Calculated properties

| Crystal | Space group | Method | Result | experiment |
|---|---|---|---|---|
| Ca2PF | Pmmn, #59 | HSE06 | theoretical lowest direct bandgap 1.90 eV | - |
| SnSb12O20 | I23, #197 | HSE06 | theoretical lowest direct bandgap 3.72 eV | - |
| Cd4SeS3 | Pmn2_1, #31 | HSE06 | theoretical lowest direct bandgap 2.04 eV; theoretical Eg (with SOC) 1.99 eV | - |
| KCuTe | P6_3/mmc, #194 | HSE06 | theoretical lowest direct bandgap 1.65 eV; theoretical Eg (with SOC) 1.47 eV | - |
| La2Te2S | Pnma, #62 | HSE06 | theoretical lowest direct bandgap 0.68 eV; theoretical Eg (with SOC) 0.45 eV | - |
| SrMgF4 | P21 | HSE06 | theoretical lowest direct bandgap 9.09 eV | - |
| orthorhombic LaInO3 | - | HSE06 | theoretical lowest direct bandgap 4.31 eV; theoretical Eg (with SOC) 4.31 eV | - |
| Na2LaIO6 | R-3 | HSE06 | theoretical lowest direct bandgap 4.94 eV; crystallographic density Dx 4.91 g/cc; E_compound − E_competing phases 49 meV per atom | - |
| Hf3GeO8 | I-42m, #121 | HSE06 | theoretical lowest direct bandgap 6.57 eV; theoretical Eg (with SOC) 6.36 eV; crystallographic density Dx 9.44 g/cc; E_compound − E_competing phases 16 meV per atom | - |
| double perovskite Pb2MgTeO6 | Fm-3m, #225 | HSE06 | theoretical lowest direct bandgap 4.22 eV; theoretical Eg (with SOC) 3.82 eV; crystallographic density Dx 8.67 g/cc; E_compound − E_competing phases 25 meV per atom | - |
| Ca5ZnO6 | C2/m, #12 | HSE06 | theoretical lowest direct bandgap 5.15 eV | - |
| Ba2InGaO5 | Imma, #74 | HSE06 | theoretical lowest direct bandgap 2.94 eV | - |
| α-Zr(SO4)2 | - | r2SCAN | theoretical lowest direct bandgap 4.30 eV | - |
| La2ZnO4 | Pnma, #62 | HSE06 | theoretical lowest direct bandgap 4.44 eV; theoretical Eg (with SOC) 4.39 eV | - |
| LiMoO3 | Cc | r2SCAN+U | theoretical lowest direct bandgap 0.79 eV; theoretical Eg (with SOC) 0.38 eV | - |
| W2NCl9 | P2_1/c, #14 | HSE06 | theoretical lowest direct bandgap 2.49 eV | - |
| GeSi3 | P-4m2, #115 | r2SCAN | theoretical lowest direct bandgap 0.84 eV | - |
| Hf6IrMo11O48 | Cm | HSE06 | theoretical lowest direct bandgap 1.98 eV | - |
| BaMg2Si2O7 | Cmcm, #63 | HSE06 | theoretical lowest direct bandgap 6.25 eV; theoretical Eg (with SOC) 6.06 eV | - |
| Mg3In2Se6 | Cc, #9 | HSE06 | theoretical lowest direct bandgap 2.39 eV | - |
| Ti3Sn7O20 | Cmmm, #65 | HSE06 | theoretical lowest direct bandgap 3.32 eV; theoretical Eg (with SOC) 3.32 eV; E_compound − E_competing phases 28 meV per atom | - |
| Sn2Te5 | C2/m, #12 | r2SCAN+rVV10 | theoretical lowest direct bandgap 0.57 eV | - |
| Rb2ZrO3 | Pnma | HSE06 | theoretical lowest direct bandgap 5.20 eV | - |
| Bi4Si3O12 | I-43d | HSE06 | theoretical lowest direct bandgap 5.40 eV; theoretical Eg (with SOC) 4.73 eV | optical gap 4.35 eV (single crystal, transmission cut-off wavelength) |
| NiGeTeO6 | P312, #149 | HSE06 | theoretical lowest direct bandgap 4.63 eV; crystallographic density Dx 6.19 g/cc; E_compound − E_competing phases 14 meV per atom | - |
| BaGa(BO3)F2 | P63/m | HSE06 | theoretical lowest direct bandgap 7.59 eV | - |
| AgZnGaS3 | I-42d, #122 | HSE06 | theoretical lowest direct bandgap 2.43 eV; theoretical Eg (with SOC) 2.42 eV | - |
| ScWN3 | R3c, #161 | HSE06 | theoretical lowest direct bandgap 2.51 eV | - |
| Lu4MnS7 | Cm, #8 | HSE06 | theoretical lowest direct bandgap 2.08 eV | - |
| double perovskite Sr2AlTaO6 | Fm-3m, #225 | HSE06 | theoretical lowest direct bandgap 5.23 eV | - |
| Ga2V3O8 | P63mc | HSE06 | theoretical lowest direct bandgap 1.78 eV | - |
| Mg2ZnS3 | Cc | HSE06 | theoretical lowest direct bandgap 4.16 eV | - |